DFT results

[PBEsol] GeBi2Te4, ultrathin sheet, under +1% of biaxial strain in its plane: lattice constant a = 4.336 angstrom, thickness d from the bottommost to the topmost atom = 10.82 angstrom
[r²SCAN+D3(BJ)] InGa3Te2Se2 [P3m1], silicon replacing indium (Si_In), 1 in 4: lattice constant a = 3.980 angstrom, cell parameter along the c axis = 16.51 angstrom, average of the 4 shortest interatomic distances from the doping site = 2.383 angstrom, relative variation of the volume per atom = -1.259 %
[PBEsol] Sr6GaN5 [P63/mcm], Y substituting for Sr, 1 in 12: lattice constant a = 6.570 angstrom, cell parameter along the c axis = 12.85 angstrom, average of the 3 shortest interatomic distances from the doping site = 2.296 angstrom, relative variation of the volume per atom = -1.957 %
[PBE] M'-YTaO4 [P2/c]: lattice constant a = 5.144 angstrom, unit cell dimension b = 5.535 angstrom, cell parameter along the c axis = 5.326 angstrom, theoretical density = 7.358 g/cm³, mean nearest-neighbour (NN) spacing = 1.991 angstrom, cell angle beta (conventional cell) = 96.51 ° [experiment: a = 5.295, b = 5.46, c = 5.108 Å (M' monoclinic, 300 K, P2/a setting, powder XRD, on the paper's own axes); YTaO4 (M' monoclinic, P2/c): density = 7.55 g/cm³ (lightly doped phosphor)]